Simulation summary

r2SCAN meta-GGA gives GdFeO3-type PrTiO₃ an average volume per atom of 12 Å³/atom.
r2SCAN+U gives cubic FeGa₃O₆ (iron gallium oxide) [Ia3̄] an average volume per atom of 10 Å³/atom.
r2SCAN meta-GGA predicts that trigonal Rh-Au-In compound RhAuIn₃ [P3m1] has an average volume per atom of 20 Å³/atom.
r2SCAN meta-GGA predicts that rhombohedral KSc₂HfTaN₅ [R3m] has an average volume per atom of 12 Å³/atom.
r2SCAN+rVV10 predicts that tetragonal Na₃In₂AlTe₆ (sodium indium aluminum telluride) [I4̄2d] has an average volume per atom of 36 Å³/atom.
r2SCAN meta-GGA predicts that monoclinic Ba-Tb-Rh-Ir compound Ba₄Tb₈Rh₁₄Ir₉ [P2/m] has an average volume per atom of 19 Å³/atom.
r2SCAN meta-GGA gives monoclinic Nb-Pd-Pt-Au compound Nb₃PdPt₆Au₂ [Cm] an average volume per atom of 16 Å³/atom.
HSE06+D3 predicts that Sb3AsO6 [P-1] has an average volume per atom of 16 Å³/atom.
r2SCAN+rVV10 predicts that tetragonal Na-Y-Cd compound Na₂Y₂Cd₃ [I4/mmm] has an average volume per atom of 27 Å³/atom.
r2SCAN meta-GGA predicts that monoclinic Ba₂Sr₄C₉ (barium strontium carbide) [C2/m] has an average volume per atom of 19 Å³/atom.
r2SCAN meta-GGA gives monoclinic Pd₁₁Ag₂₄Sb (palladium silver antimonide) [Cm] an average volume per atom of 17 Å³/atom.
r2SCAN meta-GGA gives Ta2W7 [Im-3m] (no spin) an average volume per atom of 16 Å³/atom.
r2SCAN meta-GGA gives RbBO2 [R-3c] an average volume per atom of 16 Å³/atom. Experiment gives it a volume of 16.12 Å³/atom (293 K, diffraction).
r2SCAN meta-GGA gives monoclinic K₄CuCl₅ (potassium copper chloride) [P2₁/m] an average volume per atom of 30 Å³/atom.
GGA-PBEsol predicts that MgPdTe [F-43m] has an average volume per atom of 21 Å³/atom.
r2SCAN meta-GGA predicts that NaCl-type lanthanum nitride has an average volume per atom of 19 Å³/atom. Measurements on it find a volume of 18.62 Å³/atom (diffraction).
r2SCAN+rVV10 predicts that trigonal SrCd₂As₂ (strontium cadmium arsenide) [P3̄m1] has an average volume per atom of 25 Å³/atom.
HSE06 hybrid DFT gives monoclinic Cs₂CuAlCl₆ (cesium copper aluminum chloride) [C2/c] an average volume per atom of 36 Å³/atom.
r2SCAN meta-GGA gives Ni9Si16 [Fm-3m] an average volume per atom of 13 Å³/atom.
HSE06 hybrid DFT gives cubic perovskite barium stannate an average volume per atom of 14 Å³/atom. Experimentally, it has a volume of 13.87 Å³/atom (diffraction).
HSE06+D3 predicts that BiScS3 [Pnma] has an average volume per atom of 20 Å³/atom.
r2SCAN meta-GGA gives orthorhombic Na₃Er₄CuPd₂₄O₃₂ [Imm2] an average volume per atom of 12 Å³/atom.
r2SCAN meta-GGA predicts that triclinic Mg₁₆Ge₁₆AsN₃₁ [P1] has an average volume per atom of 12 Å³/atom.
r2SCAN meta-GGA gives tetragonal LaCuSi (lanthanum copper silicide) [I4₁md] an average volume per atom of 21 Å³/atom. Experiment gives LaCuSi (P63/mmc) a volume of 21.41 Å³/atom (diffraction).